Calculated properties

At the vdW-DF-cx level, spinel zinc thiochromite (Fd-3m) shows an E_form of -0.80 eV per atom.
According to rev-vdW-DF2, gadolinium orthovanadate (I41/amd) has an E_form of -3.17 eV per atom.
At the HSE06+D3 level, NiAs-type PtSn (P63/mmc) shows an E_form of -0.72 eV per atom. In experiments on it, the formation enthalpy is -0.607 eV per atom (give or take 0.022, at 298 K, by direct calorimetry).
At the PBE+D3 level, cesium tetrachlorocuprate(II) (Pnma) shows an E_form of -1.50 eV per atom.
According to PBEsol, Na2CdGe2S6 (Cc) has an E_form of -0.68 eV per atom.
At the vdW-DF-cx level, Cu2O(SO4) (C2/m) shows an E_form of -0.95 eV per atom. Measurements on it find a formation enthalpy of -917 kJ/mol (powder, 298.15 K, HCl solution calorimetry).
At the rev-vdW-DF2 level, Nb2CAs MAX phase shows an E_form of -0.71 eV per atom.
According to PET-OMATPES (a learned potential that was trained on r2SCAN), at its own relaxed structure and not DFT's, A15 Mo3Ga has an E_form of -0.18 eV per atom. As measured, it has a formation enthalpy of -66.4 kJ/mol (powder, high-temperature direct synthesis calorimetry).